| formula | symmetry | measured | functional | remark | volume [Å³ per atom] |
|---|---|---|---|---|---|
| orthorhombic Ti₅Sb | Cmmm, No. 65 | - | r²SCAN+SOC | - | 17.7 |
| Li2SiF6 | P321 | - | SevenNet-l3i5+D3(BJ) (machine-learned potential) | - | 9.9 |
| LiAlS2 | I-42d | - | WC | - | 19.9 |
| orthorhombic Cd₂Pd₃MnTi₂ | Fmmm, No. 69 | - | DFT (PBEsol) | doubtful | 15.6 |
| Cd3Sn2PbAs3Sb3 | Cm | - | DFT (PBEsol) | - | 31.3 |
| cubic CaLi₂Ge | Fm3̄m, No. 225 | - | DFT (PBEsol) | - | 17.7 |
| Rb2KNb3O9 | P3m1 | - | HSE06 hybrid DFT | - | 13.4 |
| monoclinic AlSe | Cm, No. 8 | - | DFT-LDA | - | 24.4 |
| monoclinic Al₂Zn₃Ag₃ | C2/m, No. 12 | - | r2SCAN meta-GGA | - | 16.0 |
| MgSc2Pt2 | P4/mbm | - | TM | - | 18.9 |
| monoclinic Sc₃La₃As₂S | Cm, No. 8 | - | r²SCAN+rVV10 | - | 25.5 |
| hexagonal CoTi₃Zr₃S₂ | P6̄2m, No. 189 | - | MACE-MPA-0 (machine-learned potential) | - | 16.2 |
| hexagonal Al₃CuIr₂Hf₃ | P6̄2m, No. 189 | - | r2SCAN meta-GGA | - | 16.7 |
| orthorhombic CoTiAs | Pnma, No. 62 | - | r²SCAN+rVV10 | - | 13.2 |
| AgGaS2 | Fdd2 | AgGaS2 (I-42d): volume 21.30 Å³/atom (diffraction) | r2SCAN meta-GGA | - | 21.5 |
| orthorhombic SnPb₂S₃ | Pmmn, No. 59 | - | HSE06 hybrid DFT | - | 26.9 |